First-principles data

Formula; Space group; Case; experimental value; Method; Result
C14H12F4I2N2; P2_1/c; -; a = 11.057, b = 5.703, c = 14.014 Å (123 K, X-ray diffraction, on the paper's own axes); HSE06+D3; "lattice parameter a 11.23 Å; b-axis lattice constant 5.567 Å; crystallographic density Dx 2.195 g/cc; mean nearest-neighbor separation 1.267 Å; interaxial angle β in the conventional cell 106.6 degrees"
intermetallic TaNi3AlGa; P4mm; -; -; DFT (PBEsol); "lattice parameter a 2.841 Å; c-axis lattice parameter 9.260 Å; crystallographic density Dx 10.08 g/cc; mean nearest-neighbor separation 2.490 Å"
hafnium niobium oxide Hf3NbO8; Cmmm; -; -; DFT (PBEsol); "lattice parameter a 7.085 Å; b-axis lattice constant 9.992 Å; c-axis lattice parameter 3.540 Å; crystallographic density Dx 10.02 g/cc; mean nearest-neighbor separation 2.159 Å"
intermetallic Ba2In7Sn; P-4m2; uniaxial strain ∥ [110]: -0.5%; -; r2SCAN meta-GGA; "lattice parameter a 5.069 Å; c-axis lattice parameter 11.89 Å; crystallographic density Dx 6.503 g/cc; mean nearest-neighbor separation 3.091 Å; shortest Sn–neighbor distance in the first coordination shell 2.978 Å; longest center-to-vertex distance in the Sn coordination polyhedron 2.978 Å"
Hf3ZrSe3Te5; P3m1; P = 4 GPa; -; r2SCAN+D3(BJ); "lattice parameter a 3.794 Å; c-axis lattice parameter 24.92 Å; crystallographic density Dx 8.026 g/cc; mean nearest-neighbor separation 2.744 Å; shortest Te–neighbor distance in the first coordination shell 2.830 Å; longest center-to-vertex distance in the Te coordination polyhedron 2.876 Å"
intermetallic Y2Ru3Cu; R-3m; (0001)-plane biaxial strain: +2.4%; -; r2SCAN meta-GGA; "lattice parameter a 5.376 Å; c-axis lattice parameter 12.78 Å; crystallographic density Dx 8.481 g/cc; mean nearest-neighbor separation 2.789 Å; shortest Y–neighbor distance in the first coordination shell 3.096 Å; longest center-to-vertex distance in the Y coordination polyhedron 3.293 Å"
MnGa2SbO8; Cmmm; P = 5 GPa; -; r2SCAN meta-GGA; "lattice parameter a 6.276 Å; b-axis lattice constant 6.396 Å; c-axis lattice parameter 5.957 Å; crystallographic density Dx 6.168 g/cc; mean nearest-neighbor separation 1.891 Å; shortest O–neighbor distance in the first coordination shell 1.839 Å"
intermetallic CoCuSn; I4mm; P = 8 GPa; -; DFT (PBEsol); "lattice parameter a 3.168 Å; c-axis lattice parameter 7.971 Å; crystallographic density Dx 10.01 g/cc; mean nearest-neighbor separation 2.570 Å"